Computed values

formula; space group; system; theory; remark; result; experiment
Cd1 Mg4 S5; I-4m2; -; r2SCANh; -; V/N 23 Å³/atom; -
B2 Ni1 W2; Immm; -; r2SCAN meta-GGA; -; B0 347 GPa; -
ZnSn2Cl6; P21/c; -; r2SCAN+rVV10; -; formation energy per atom -1.3 eV/atom; -
Al1 Be4 Pt1; F-43m; -; r2SCAN meta-GGA; -; calculated band-gap energy 0.0 eV; -
K3Ho(PO4)2; P21/m; -; r2SCAN meta-GGA; 4f levels left out; calculated band-gap energy 6.0 eV; -
Ag2 F10 Li3; Cmm2; -; r2SCAN meta-GGA; -; total magnetic moment per atom 0.0 μB/atom; -
LaSbTe; Pnma; -; r2SCAN+rVV10; -; formation energy per atom -1.5 eV/atom; -
Cu1 Ni1 O5 S1; C2/c; -; r2SCAN+U; -; "maximum local moment m_max 1.70 μB; magnetic polarization J 0.00 T; ferromagnetic stabilization energy relative to the lowest competing magnetic order -11 meV per magnetic atom"; -
La5 Mg11 Y4; P4/mmm; NM calculation; r2SCAN meta-GGA; -; formation energy per atom -0.1 eV/atom; -
rubidium oxide; P42/mnm; -; r2SCAN+rVV10; -; total magnetic moment per atom 0.0 μB/atom; -
CrTcO4; P21/c; -; r2SCAN+U; -; total magnetic moment per atom 0.0 μB/atom; -
Br6 Cs1 Hg2 Li1; P-1; -; r2SCAN+rVV10; -; "modulus of rigidity (G) 8.9 GPa; elastic modulus (E) 22 GPa"; -
Br3 I3 La1 Rb3; C2/c; -; r2SCAN+rVV10; -; V/N 42 Å³/atom; -
NaRa2OsO6; Fm-3m; pH: 7; a Pourbaix diagram (r2SCAN, with tabulated energies of ions and oxides); -; "ΔG_pbx (pH 7, 1.23 V) 0.29 eV/atom; fraction of non-O, non-H atoms dissolved or released as gas at pH 7 and 1.23 V 100 %; volume of O-bearing solid corrosion products normalized to the volume of material consumed (pH 7, 1.23 V) 0.0"; -
Cu3 Ir2 Os3; R3m; -; r2SCAN meta-GGA; -; total magnetic moment per atom 0.0 μB/atom; -
cubic BaFeO3; -; -; r2SCAN meta-GGA; -; "volumetric mass density 6.55 g/cm3; decomposition energy ΔEd (compound minus competing phases) 68 meV/atom; atomization energy per atom 5.24 eV/atom; N(EF) 0.11 per eV per atom"; BaFeO3 (perovskite type): density 6.303 g/cm³ (X-ray cell volume)
Hf2 N6 Zr3; C2/m; compare: mixture; DFT-LDA; -; calculated LDA band gap 0.00 eV; -
As1 Li1 Pt1 S2; Cmc21; -; GGA-PBE; -; formation energy per atom -0.7 eV/atom; -
Be4 Mg1 S5; I-4; -; r2SCAN meta-GGA; -; B0 88 GPa; -
As1 Cu1 Ti1; Pnma; -; r2SCAN meta-GGA; -; "volumetric mass density 7.15 g/cm3; atomization energy per atom 4.38 eV/atom; N(EF) 0.251 per eV per atom"; -
lead selenide; R-3; -; GGA-PBE; -; formation energy per atom -0.5 eV/atom; PbSe (clausthalite, Fm-3m): formation enthalpy -100 kJ/mol (298.15 K)
Ba1 C2 O6 Zn1; P63/m; -; r2SCAN meta-GGA; -; calculated band-gap energy 4.5 eV; -
Fe1 I1 Se1; Pmn21; -; r2SCAN+rVV10; -; calculated band-gap energy 0.7 eV; -
La1 Li1 P2 Sn1; I-4m2; -; r2SCAN meta-GGA; -; formation energy per atom -0.8 eV/atom; -
Mn2 Pd3 Sb3 Ti1; Imm2; -; r2SCAN+rVV10; -; "volumetric mass density 7.88 g/cm3; decomposition energy ΔEd (compound minus competing phases) -11 meV/atom; atomization energy per atom 4.27 eV/atom; N(EF) 0.23 per eV per atom"; -
Li4 Pb1 Pd2 Si1; P-4m2; -; r2SCAN meta-GGA; -; "modulus of rigidity (G) 31 GPa; elastic modulus (E) 80 GPa"; -
Cd1 Li2 P2 Zn1; P3m1; -; HSE06 hybrid DFT; -; calculated smallest direct band-gap energy Eg,dir 1.60 eV; -
Au2ICl; Amm2; -; HSE06 hybrid DFT; -; calculated band-gap energy 2.5 eV; -
I3 Rb1 Sc1; Pnma; -; r2SCAN+rVV10; the magnetic order is undecided; "maximum local moment m_max 0.74 μB; magnetic polarization J 0.06 T; modulus of the electron spin polarization P(EF) 100 %; ferromagnetic stabilization energy relative to the lowest competing magnetic order 1.2 meV per magnetic atom"; -
O4 Os1 Tl1; I41/a; -; r2SCAN meta-GGA; -; formation energy per atom -1.0 eV/atom; -
Pa1 Se6 U2; P-62m; -; HSE06 hybrid DFT; -; calculated band-gap energy 0.0 eV; -
Au3 Bi2 K3; R-3m; -; r2SCAN+rVV10; -; "modulus of rigidity (G) 12 GPa; elastic modulus (E) 30.9 GPa"; -